Computed values

When half-Heusler IrZrAs (F-43m, No. 216) is calculated with PBEsol, at 300 K with vibrations, the PBEsol volume at 300 K including vibrational effects is 18.93 Å³ per atom.
We ran PBEsol, at 300 K with vibrations on tetragonal Cd₄Pd₂Ba (P4₂/mnm, No. 136) and found that its PBEsol volume at 300 K including vibrational effects is 22.23 Å³ per atom.
We ran PBEsol, at 300 K with vibrations on CaAu2Si2 (I4/mmm) and found that its PBEsol volume at 300 K including vibrational effects is 18.82 Å³ per atom. As measured, CaAu2Si2 (I4/mmm) has a volume of 18.70 Å³/atom (diffraction).
When cubic Hg₄RhLi₃ (Im-3m, No. 229) is calculated with PBEsol, at 300 K with vibrations, the PBEsol volume at 300 K including vibrational effects is 16.87 Å³ per atom.
We ran PBEsol, at 300 K with vibrations on trigonal Ga₂ZnPdLi₂ (P-3m1, No. 164) and found that its PBEsol volume at 300 K including vibrational effects is 14.11 Å³ per atom.
When rhombohedral SnNb₄HfC₄ (R3m, No. 160) is calculated with PBEsol, at 300 K with vibrations, the PBEsol volume at 300 K including vibrational effects is 13.13 Å³ per atom.
When TmB2C2 (P4/mbm) is calculated with PBEsol, at 300 K with vibrations, the PBEsol volume at 300 K including vibrational effects is 9.71 Å³ per atom. Experiment gives it a volume of 9.86 Å³/atom (diffraction).
We ran PBEsol, at 300 K with vibrations on GaAl4 (Cmcm) and found that its PBEsol volume at 300 K including vibrational effects is 16.86 Å³ per atom.
When ZnGa3As4 (P-43m) is calculated with PBEsol, at 300 K with vibrations, the PBEsol volume at 300 K including vibrational effects is 22.58 Å³ per atom.
When TiTc2Al (Fm-3m) is calculated with PBEsol, at 300 K with vibrations, the PBEsol volume at 300 K including vibrational effects is 14.27 Å³ per atom.
We ran PBEsol, at 300 K with vibrations on orthorhombic RhOsNdB₂ (Fdd2, No. 43) and found that its PBEsol volume at 300 K including vibrational effects is 14.79 Å³ per atom.
When cubic Mg₂TmPm (Fm-3m, No. 225) is calculated with PBEsol, at 300 K with vibrations, the PBEsol volume at 300 K including vibrational effects is 26.86 Å³ per atom.
When hexagonal Cd₃Tb (P6₃/mmc, No. 194) is calculated with PBEsol, at 300 K with vibrations, the PBEsol volume at 300 K including vibrational effects is 22.77 Å³ per atom. When it is measured, the volume is 23.12 Å³/atom (diffraction).
We ran PBEsol, at 300 K with vibrations on trigonal Rh₂PaP₂ (P-3m1, No. 164) and found that its PBEsol volume at 300 K including vibrational effects is 16.89 Å³ per atom.
We ran PBEsol, at 300 K with vibrations on trigonal Tl₃CdTb₂ (P3m1, No. 156) and found that its PBEsol volume at 300 K including vibrational effects is 25.74 Å³ per atom.
We ran PBEsol, at 300 K with vibrations on tetragonal InPd₂Tb₂ (P4/mbm, No. 127) and found that its PBEsol volume at 300 K including vibrational effects is 21.63 Å³ per atom.
When Zr5ZnSb3 (P63/mcm) is calculated with PBEsol, at 300 K with vibrations, the PBEsol volume at 300 K including vibrational effects is 20.53 Å³ per atom.
We ran PBEsol, at 300 K with vibrations on tetragonal ordered Hf₀.₅Ti₀.₅Pt₃ (P4/mmm, No. 123) and found that its PBEsol volume at 300 K including vibrational effects is 15.46 Å³ per atom.
When trigonal BiCdSrH (P-3m1, No. 164) is calculated with PBEsol, at 300 K with vibrations, the PBEsol volume at 300 K including vibrational effects is 25.05 Å³ per atom.
When cubic Ag₅Yb (F-43m, No. 216) is calculated with PBEsol, at 300 K with vibrations, the PBEsol volume at 300 K including vibrational effects is 19.33 Å³ per atom.
When monoclinic GaNb₄ScSi₃ (P2₁, No. 4) is calculated with PBEsol, at 300 K with vibrations, the PBEsol volume at 300 K including vibrational effects is 16.32 Å³ per atom.
When hexagonal MoH₂ (P6₃mc, No. 186) is calculated with PBEsol, at 300 K with vibrations, the PBEsol volume at 300 K including vibrational effects is 6.89 Å³ per atom.
We ran PBEsol, at 300 K with vibrations on cubic Rh₄BaSb₁₂ (Im-3, No. 204) and found that its PBEsol volume at 300 K including vibrational effects is 24.15 Å³ per atom.
When rhombohedral PaSmC₂ (R-3m, No. 166) is calculated with PBEsol, at 300 K with vibrations, the PBEsol volume at 300 K including vibrational effects is 16.86 Å³ per atom.
When Nb5B3C (Cmcm) is calculated with PBEsol, at 300 K with vibrations, the PBEsol volume at 300 K including vibrational effects is 12.15 Å³ per atom.
We ran PBEsol, at 300 K with vibrations on Zr2CSe MAX phase (P63/mmc) and found that its PBEsol volume at 300 K including vibrational effects is 16.12 Å³ per atom.
When ScMoB2 (Pnma) is calculated with PBEsol, at 300 K with vibrations, the PBEsol volume at 300 K including vibrational effects is 11.85 Å³ per atom.
When rhombohedral Al₃VB₄ (R-3m, No. 166) is calculated with PBEsol, at 300 K with vibrations, the PBEsol volume at 300 K including vibrational effects is 10.37 Å³ per atom.
When orthorhombic NiMo₂B₂ (Immm, No. 71) is calculated with PBEsol, at 300 K with vibrations, the PBEsol volume at 300 K including vibrational effects is 10.18 Å³ per atom. In the lab, NiMo2B2 (Immm) shows a volume of 10.23 Å³/atom (diffraction).
When tetragonal Hg₅ZrHf₃ (I4mm, No. 107) is calculated with PBEsol, at 300 K with vibrations, the PBEsol volume at 300 K including vibrational effects is 20.49 Å³ per atom.
We ran PBEsol, at 300 K with vibrations on cubic NaB₆ (Pm-3m, No. 221) and found that its PBEsol volume at 300 K including vibrational effects is 10.34 Å³ per atom.
When orthorhombic GaNiMg (Imma, No. 74) is calculated with PBEsol, at 300 K with vibrations, the PBEsol volume at 300 K including vibrational effects is 14.53 Å³ per atom.